Computed values

Within GGA-PBE, ordered Sn$_{0.125}$Si$_{0.875}$C (space group #6) is found to have a calculated widest gap near the Fermi level of 1.509 eV and a calculated gap between filled and empty levels of 1.509 eV.

Within PBE+D3(BJ), La substituting for Sc in ScAgP2S6 (space group P-31c) (1 in 4) is found to have a calculated widest gap near the Fermi level of 1.825 eV and a calculated gap between filled and empty levels of 1.825 eV.

N incorporated on the C sublattice in zinc-blende titanium monocarbide (space group #216) (site fraction 1/16) was studied in GGA-PBEsol, where its calculated widest gap near the Fermi level equals 0.271 eV and its calculated gap between filled and empty levels equals 0.000 eV.

A neutral missing Te atom in ordered GaTe$_{0.5}$Se$_{0.5}$ (space group #186) (32-atom simulation cell) was studied in HSE06@PBE, where its calculated widest gap near the Fermi level equals 0.506 eV and its calculated gap between filled and empty levels equals 0.506 eV. In experiments on GaTe0.5Se0.5 (alloy, monoclinic, C2/m), the band gap is 1.8 eV (nanostructure, photoluminescence).

Within HSE06@PBE, neutral antisite Al on the In sublattice (site 3 of 3) in In$_3$GaAl$_2$N$_6$ (space group #156) (36-atom simulation cell) is found to have a calculated widest gap near the Fermi level of 1.557 eV and a calculated gap between filled and empty levels of 1.557 eV.

Be$_3$Te$_2$S (space group #9) was studied in GGA-PBEsol, where its calculated widest gap near the Fermi level equals 1.838 eV and its calculated gap between filled and empty levels equals 1.838 eV.

Within r²SCAN, vanadium incorporated on the Sn sublattice in SnSi$_2$O$_6$ (space group #5) (site fraction 1/4) is found to have a calculated widest gap near the Fermi level of 2.898 eV and a calculated gap between filled and empty levels of 0.736 eV.

C substituting for N (site 2 of 6) in GaAl2N3 (space group P3m1) (16.7% C) was studied in PBE0, where its calculated widest gap near the Fermi level equals 2.041 eV and its calculated gap between filled and empty levels equals 0.000 eV. Measurements on GaAl2N3 (alloy, P63mc) find a band gap of 4.87 eV (film, optical transmittance and reflectance).

Within r2SCAN+D3(BJ), Au incorporated on the Ag sublattice in silver nitrite (AgNO$_2$) (space group #44) (site fraction 1/8) is found to have a calculated widest gap near the Fermi level of 1.240 eV and a calculated gap between filled and empty levels of 1.240 eV.

Within r2SCAN0+D4, mercuric sulfide (HgS) (space group #186) is found to have a calculated widest gap near the Fermi level of 1.149 eV and a calculated gap between filled and empty levels of 1.149 eV. Measurements on HgS (α (trigonal)) find a band gap of 2.0 eV.

Within r2SCAN0, H2CuSO5 (space group P-1) (remark: doubtful) is found to have a calculated widest gap near the Fermi level of 5.378 eV.

In2PAs (space group P-4m2) was studied in HSE, where its calculated widest gap near the Fermi level equals 0.938 eV and its calculated gap between filled and empty levels equals 0.938 eV.

Within HSE06@PBE, beryllium chloride (BeCl$_2$) (space group #15) is found to have a calculated widest gap near the Fermi level of 7.873 eV and a calculated gap between filled and empty levels of 7.873 eV.

A neutral missing N atom (next to 1 Si) in zinc silicon nitride (ZnSiN$_2$) (space group #160) (28-atom simulation cell) was studied in GGA-PBE, where its calculated widest gap near the Fermi level equals 1.158 eV and its calculated gap between filled and empty levels equals 0.078 eV.

ordered Cs$_3$Cd$_{0.5}$Zn$_{0.5}$Br$_5$ (space group #121) was studied in HSE, where its calculated widest gap near the Fermi level equals 4.470 eV and its calculated gap between filled and empty levels equals 4.470 eV.

Within HSE, a neutral missing Te atom in ordered Sn$_{0.5}$Ge$_{0.5}$Se$_{0.5}$Te$_{0.5}$ (space group #160) (28-atom simulation cell) is found to have a calculated widest gap near the Fermi level of 0.431 eV and a calculated gap between filled and empty levels of 0.228 eV.

Within PBE+D3(BJ), neutral interstitial S in ordered GaTe$_{0.25}$Se$_{0.5}$S$_{0.25}$ (space group #156) (32-atom simulation cell) is found to have a calculated widest gap near the Fermi level of 0.412 eV and a calculated gap between filled and empty levels of 0.412 eV.

SiO2 (space group C2) was studied in HSE06+D3(BJ), where its calculated widest gap near the Fermi level equals 7.451 eV and its calculated gap between filled and empty levels equals 7.451 eV. When SiO2 (quartz, P3121) is measured, the band gap is 9.0 eV (approximate).

ordered BiSbS$_{0.5}$Te$_{2.5}$ (space group #1) was studied in HSE06@PBE, where its calculated widest gap near the Fermi level equals 0.381 eV and its calculated gap between filled and empty levels equals 0.381 eV.

Within HSE, ordered Sc$_{0.5}$In$_{0.5}$N (space group #25) is found to have a calculated widest gap near the Fermi level of 2.446 eV and a calculated gap between filled and empty levels of 2.446 eV.

A neutral missing Al atom (site 2 of 2) in ordered In$_{0.5}$Al$_{0.5}$As (space group #46) (32-atom simulation cell) was studied in HSE, where its calculated widest gap near the Fermi level equals 0.768 eV and its calculated gap between filled and empty levels equals 0.000 eV.

Ag incorporated on the Na sublattice in dipotassium sodium hexafluoroaluminate (K$_2$NaAlF$_6$) (space group #225) (site fraction 1/4) was studied in AM05, where its calculated widest gap near the Fermi level equals 3.981 eV and its calculated gap between filled and empty levels equals 3.981 eV.

Within HSEsol, W3MoSe8 (space group P-6m2) is found to have a calculated widest gap near the Fermi level of 1.410 eV and a calculated gap between filled and empty levels of 1.410 eV.

A neutral missing O atom (next to 4 La) in lanthanum stannate pyrochlore (44-atom simulation cell) was studied in r²SCAN, where its calculated widest gap near the Fermi level equals 3.235 eV and its calculated gap between filled and empty levels equals 0.037 eV. In experiments on undoped La2Sn2O7 (cubic, Fd-3m), the optical gap is 3.93 eV (hydrothermal powder, 13 nm crystallites, from absorption edge, UV-vis diffuse reflectance).